Calculated properties

When SnPb3Te4 (P4/mmm) is calculated with the study of doping limits (r2SCAN+rVV10, against HSE06's band edges), the n-type doping limit below the conduction-band bottom is 0.311 eV and the p-type doping limit above the valence-band top is -0.56 eV.
When Co2PdPt3 (P4/mmm) (double counting: fixed, kelvin: 600) is calculated with r2SCAN+DMFT at 600 K with a fixed double counting, paramagnetic, the paramagnet's gap by DMFT is 0.0 eV, the paramagnet's largest lasting local moment along one axis by DMFT is 1.19 μB and the largest instantaneous local moment along one axis by DMFT is 1.75 μB.
We ran HSE06 on Cd4OS3 (Pmn21) and found that its calculated least direct gap is 1.80 eV.
When KBiS2 (R-3m) is calculated with r2SCAN, the volume is 27.3 Å³/atom. Measurements on KBiS2 (R-3m) find a volume of 27.18 Å³/atom (293 K, diffraction).
We ran r2SCAN on ordered Pd3As0.0625P0.9375 (Cm) and found that its bulk modulus is 154 GPa.
When Fe4Zr3Si4 (Immm) is calculated with r2SCAN, the volume is 14.7 Å³/atom.
We ran the study of adsorption in HSE06+D4 (starting from r2SCAN's structures) on a Cu3PdLa2(111) slab (Fmmm) and found that its adsorption energy of H by HSE06+D4 is -0.80 eV, its adsorption energy of CO by HSE06+D4 is -1.34 eV and its adsorption energy of H less that of CO by HSE06+D4 is 0.55 eV.
When a half-Heusler CuMgSb(110) slab is calculated with r2SCAN, the adsorption energy of whole NH3 in r2SCAN is -1.00 eV.
When Ga3Pd2Ce (P6/mmm) is calculated with r2SCAN, the shear modulus is 55 GPa and the Young's modulus is 143 GPa.
When cadmium(II) telluride (P6222) is calculated with r2SCAN+rVV10, the formation energy is -0.45 eV/atom. When CdTe (F-43m) is measured, the formation enthalpy is -92.5 kJ/mol (single crystal, 298 K).
We ran r2SCAN+U+rVV10 on MgCrTi(PO4)3 (R3c) and found that its volume is 11.8 Å³/atom.
We ran r2SCAN on the (112) surface of NdMg2Ga4 (Immm) and found that its surface energy is 0.92 J/m2.
When HgAg2SiTe3S (Cm) is calculated with DD-r2SCANH with spin-orbit coupling, the excess of the least direct gap over the band gap by DD-r2SCANH is 0.00 eV.
When an ordered ZnTe0.8Se0.2(210) slab (I-4) is calculated with r2SCAN+rVV10, the ionization energy is 5.48 eV.
We ran r2SCAN on Fe2BaSi2 (I4/mmm) and found that its net magnetic moment is 0.00 μB/atom.
When a Sn3HgSbP(10-1) slab (P21/m) is calculated with r2SCAN+rVV10, the surface energy is 0.43 J/m2.
We ran r2SCAN on a Pb5HgTh2(201) slab (Pbam) (remark: on (201), N next to Th, H to Pb and Th) and found that its barrier to splitting adsorbed NH3 in r2SCAN is 1.30 eV, its barrier to splitting gaseous NH3 in r2SCAN is 0.15 eV, its energy of NH3's fragments side by side in r2SCAN is -0.38 eV and its transition-state energy for splitting NH3 in r2SCAN is 0.148 eV.
When a ZnMgGe(111) slab (P4/nmm) is calculated with r2SCAN (remark: on (111), C next to Mg, H to Ge and Mg), the barrier to splitting gaseous CH4 in r2SCAN is 1.728 eV, the barrier to splitting adsorbed CH4 in r2SCAN is 1.80 eV and the transition-state energy for splitting CH4 in r2SCAN is 1.73 eV.
We ran HSE06 on neodymium orthoantimonate (P21/c) (remark: 4f levels left out) and found that its calculated band gap is 4.28 eV.
We ran HSE06 on ruarsite (RuAsS) (P21/c) and found that its complexity factor of the holes in HSE06 is 2.4, its hole mass in HSE06, in the lightest direction is 0.49 mₑ, its hole mass in HSE06, in the heaviest direction is 1.86 mₑ, its least vertical distance from the holes' band to the next, near its edge, in HSE06 is 0.04 eV, its assured complexity factor of the holes in HSE06 is 2.3 and its assured density-of-states mass of the holes in HSE06 is 1.17 mₑ.
We ran r2SCANh on MgZn15Ge16As8P24 (P1) and found that its formation energy is -0.29 eV/atom.
We ran HSE06+D3 on oxygen difluoride (Pnma) and found that its net magnetic moment is 0.00 μB/atom.
We ran r2SCAN+rVV10 on a SnHgAg2Te2Se2(011) slab (P1) and found that its surface energy is 0.34 J/m2.
When the (001) surface of Sn5Se7 (P21/m) is calculated with r2SCAN, the surface energy is 0.06 J/m2.